Simulation summary

- SnZrPb2O6 (P4/mmm, #123): GGA-PBEsol V/N 13.8 Å³/atom
- BaIn2O4 (R-3m): vdW-DF2 ΔE_f -2.06 eV/atom
- TaNb2Se6H3 (Cm), Cm order with 33% unlike pairs: r2SCAN+D3(BJ) V/N 16.8 Å³/atom
- CaS2C2O6H6 (R-3, #148): r2SCAN+D3(BJ) (remark: doubtful: it includes the strain energy of another functional's geometry) ΔE_f -1.15 eV/atom
- Al8Cu4Rh3Co (Imm2, #44): PET-OMat-S (machine-learned potential) V/N 13.3 Å³/atom
- HSbS2 (C2/m, #12): SCAN+rVV10 50th-percentile optical transition energy 4.217 eV
- CrIr3 (Pm-3m), +0.75% shear strain between [110] and [001]: HSE06 D(E) averaged from about 0.2 eV below to about 0.2 eV above E_F 0.516 states/eV per atom, electron spin polarization in an energy window around E_F 40.84 %, highest spin magnetic moment among all atomic sites 2.914 μB
- Zr3GeO8 (I-42m, #121), -0.8% uniaxial strain along [001]: rigid-ion Morse (force field) V/N 11.0 Å³/atom; vs experiment: unstrained Zr3GeO8 (I-42m): volume 10.91 Å³/atom (diffraction)